hybrid DFT (HSE06) run on CaSmAlO4 (I4mm) (remark: 4f levels left out) finished: calculated Eg (direct) = 5.38 eV
r2SCAN+rVV10 run on CeSbTe (No. 62) finished: formation energy per atom = -1.39 eV/atom
DFT (r2SCAN) run on InTe3 (No. 1) finished: volume per atom = 39.5 Å³/atom
the study of a defect (r2SCAN+rVV10, against HSE06's band edges) run on MgHg2S3 (Imm2), interstitial H finished: defect formation energy at mid-gap under the most favorable growth conditions = 0.73 eV
r2SCANh run on Zn8Ge8Te8SO47 (P1) finished: formation energy per atom = -1.39 eV/atom
r2SCAN+rVV10 run on Nb2H (No. 21), (001) face finished: surface energy γ = 2.09 J/m^2
r2SCAN+rVV10 run on Ag2ZnSnTe4 (No. 82) finished: D_calc = 5.97 g/cm³, E_compound − E_competing phases = 16 meV atom⁻¹, E_coh = 2.90 eV/atom
r2SCAN+rVV10 run on kalicinite (potassium bicarbonate) finished: magnetization M = 0.00 μ_B/atom
DFT (r2SCAN) run on Zr5AlSn3 (No. 193), (11-22) face finished: workfunction = 3.97 eV
DFT (r2SCAN) run on NaNb3O8 (sodium triniobate) (No. 59) finished: minimum swap energy ΔE_swap over pairs of unlike atoms = 2.66 eV
hybrid DFT (HSE06) run on anti-La2O3-type magnesium nitride finished: calculated band gap = 2.81 eV; vs measured: Mg3N2 (Ia-3): band gap = 2.8 eV
hybrid DFT (HSE06) run on VB2O4 (C2/c) finished: calculated Eg (direct) = 4.90 eV, D_calc = 4.07 g/cm³, E_compound − E_competing phases = -9 meV atom⁻¹